Computed values

When InGa5N3As3 (P3m1) is calculated with GGA-PBEsol, the lowest optical phonon at the zone centre (negative if imaginary) is 16.71 cm⁻¹. We ran MACE-MPA-0+D3(BJ) (machine-learned potential) on AcInS2 (#11) (remark: doubtful: it relaxed to a cell whose proportions differ from the given one's by over 8%) and found that its lowest optical phonon at the zone centre (negative if imaginary) is 52.39 cm⁻¹. In experiments on unstrained TeO2 (alpha, tetragonal paratellurite, P41212), the electronic permittivity is 5.38 (single crystal, along c, 300 K, FT-IR reflectance). In experiments on unstrained TeO2 (phase not stated), the refractive index is 2.26 (at 633 nm, circularly polarised light). We ran GGA-PBEsol on TeO2 (#5) ((100) biaxial strain, ε = -3%) (remark: doubtful: it relaxed to a cell whose proportions differ from the given one's by over 8%) and found that its lowest optical phonon at the zone centre (negative if imaginary) is 114.3 cm⁻¹, its mean electronic relative permittivity is 5.470 and its long-wavelength refractive index (mean over directions) is 2.339. We ran HSE on AlPd3 (#221) and found that its lowest optical phonon at the zone centre (negative if imaginary) is 119.1 cm⁻¹.